{"formula": "MgZnO2", "sg": "P3m1", "case": "at 10 GPa", "xc": "PBE", "remark": "without LO-TO splitting", "highest zone-center phonon frequency [cm⁻¹]": 580}
{"formula": "tetragonal O6Sn3Zr", "sg": "P4/mmm", "xc": "PBEsol", "volume [Å³ per atom]": 14}
{"formula": "SrCaVO4", "sg": "I4mm", "xc": "PBEsol", "net magnetic moment [μB per atom]": 0.1}
{"formula": "Li4ClI3", "sg": "Cm", "case": "at 0.5 GPa", "xc": "PBEsol", "volume [Å³ per atom]": 28}
{"formula": "orthorhombic GaInN2", "sg": "Pmc21", "case": "Pm site ordering, fraction of unlike pairs = 67%", "xc": "LDA", "volume [Å³ per atom]": 13}
{"formula": "HfVNb2N4", "sg": "P2/m", "case": "+1.6% biaxial strain in the (100) plane", "xc": "LDA", "volume [Å³ per atom]": 10}
{"formula": "HfZrSi2O8", "sg": "I-4m2", "case": "at 5 GPa", "xc": "PET-MAD-S 1.6 (machine-learned potential)", "volume [Å³ per atom]": 11}
{"formula": "hexagonal MoS2Se2W", "sg": "P-6m2", "case": "ε_biax = +1.5% in the (0001) plane", "xc": "r2SCAN+rVV10", "hole mass (harmonic mean over directions) [m_e]": 0.657}
{"formula": "K2NaAsCl6", "sg": "Fm-3m", "case": "at 4 GPa", "xc": "PBE", "volume [Å³ per atom]": 25}
{"formula": "Pb2Mn2Te5", "sg": "P-3m1", "xc": "rVV10", "density of states within about 0.2 eV of the Fermi level [states/eV per atom]": 0.370, "spin polarisation near the Fermi level [%]": 69.07, "largest spin moment on one atom [μB]": 3.893}
{"formula": "wurtzite copper monoiodide", "case": "ε = +1.6% along [0001], all other strain components zero", "xc": "WC", "theoretical smallest direct gap [eV]": 1.097, "experiment": "unstrained CuI (sphalerite, F-43m): band gap 3.06 eV (298 K)"}
{"formula": "orthorhombic FeGdPt", "sg": "Imma", "xc": "PET-OMat-S (machine-learned potential)", "lowest optical phonon at the zone centre (negative if imaginary) [cm⁻¹]": 85.81}
{"formula": "orthorhombic F6FeK2Mg", "sg": "Cmmm", "xc": "PBE+U", "volume [Å³ per atom]": 14}
{"formula": "Ni3Zn3GaBi", "sg": "Amm2", "xc": "PET-OMat-S (machine-learned potential)", "volume [Å³ per atom]": 15}
{"formula": "wurtzite indium monoantimonide", "sg": "P63mc", "case": "ε_biax = -1.5% in the (0001) plane", "xc": "PBEsol", "energy relative to the unstrained cell [meV/atom]": 4.614, "mean in-plane stress, positive in tension [GPa]": -1.450}
{"formula": "orthorhombic CoDySi", "sg": "Pnma", "xc": "LDA", "net magnetic moment [μB per atom]": 1.6}
{"formula": "monoclinic OSb4Se4Te", "sg": "Cm", "case": "ε_biax = -0.5% in the (100) plane", "xc": "PBE+D3(BJ)", "lattice constant a [Å]": 19.81, "lattice constant b [Å]": 3.948, "lattice constant c [Å]": 6.773, "density [g/cm³]": 5.991, "mean distance to the nearest neighbour [Å]": 2.637, "shortest distance from Te to its first shell of neighbours [Å]": 2.934}
{"formula": "BiAsSe2Te", "case": "sheet", "xc": "PBEsol", "theoretical band gap [eV]": 0.9}
{"formula": "rhombohedral Pb5SSe2Te2", "sg": "R3m", "xc": "PBE", "remark": "doubtful", "hole mass (harmonic mean over directions) [m_e]": 0.117}
{"formula": "monoclinic Cd4Mg3SeTe6", "sg": "Cm", "case": "+2% biaxial strain in (001), no Poisson relaxation", "xc": "optB86b-vdW", "theoretical band gap [eV]": 1.1}
{"formula": "Heusler Co2GaMn", "case": "+1.5% strain applied along the [110] axis", "xc": "PBEsol", "volume [Å³ per atom]": 11}
{"formula": "orthorhombic ORbTeY", "sg": "Pmm2", "xc": "PET-OMat-S+D3(BJ) (machine-learned potential)", "remark": "without LO-TO splitting", "highest zone-center phonon frequency [cm⁻¹]": 389}
{"formula": "orthorhombic InN4Sc2Y", "sg": "Pmm2", "case": "ε_biax = +2% in the (001) plane", "xc": "AM05", "hole mass (harmonic mean over directions) [m_e]": 0.350}
{"formula": "hexagonal dilithium peroxide", "sg": "P63/mmc", "case": "+1% strain applied along the [11-20] axis", "xc": "HSE06@PBE", "theoretical band gap [eV]": 4.4, "experiment": "unstrained LiO (P63/mmc): optical gap 3.0 eV (powder, 295 K, UV/Vis diffuse reflectance)"}
{"formula": "rhombohedral C5Si4Sn", "sg": "R3m", "xc": "PET-MAD-S 1.6 (machine-learned potential)", "bulk modulus [GPa]": 196}
{"formula": "orthorhombic AuCu5Sn2", "sg": "Amm2", "xc": "PBE", "formation energy [eV per atom]": 0.0}
{"formula": "tetragonal AsMg2RbSe", "sg": "I-4m2", "xc": "r²SCAN", "remark": "without LO-TO splitting", "highest zone-center phonon frequency [cm⁻¹]": 329}
{"formula": "cubic In (indium metal)", "sg": "Im-3m", "case": "-1% strain applied along the [111] axis", "xc": "PBEsol", "theoretical band gap [eV]": 0.0, "experiment": "unstrained In (I4/mmm): band gap 0 eV (a metal, no gap)"}
{"formula": "trigonal Mo4S5Se3", "sg": "P3m1", "case": "ε_biax = +2% in the (0001) plane", "xc": "GFN1-xTB (tight binding)", "remark": "doubtful: it relaxed to a cell whose proportions differ from the given one's by over 8%", "energy relative to the unstrained cell [meV/atom]": 7.827, "mean in-plane stress, positive in tension [GPa]": 3.234}
{"formula": "wurtzite GeSi", "case": "-3% strain applied along the [11-20] axis", "xc": "GFN1-xTB (tight binding)", "theoretical band gap [eV]": 0.2, "experiment": "Si0.5Ge0.5 (alloy, amorphous): optical gap 1.45 eV (film, hydrogenated a-Si,Ge:H, about 50 at.% Ge, glow discharge, Tauc plot)"}
{"formula": "K2TaNbO6", "sg": "R3m", "case": "+0.75% biaxial strain in the (0001) plane", "xc": "r²SCAN", "remark": "doubtful", "hole mass (harmonic mean over directions) [m_e]": 1.634}
{"formula": "Cu3Fe2VO6", "sg": "P-3m1", "xc": "PBE+U", "lattice constant a [Å]": 3.086, "lattice constant c [Å]": 17.27}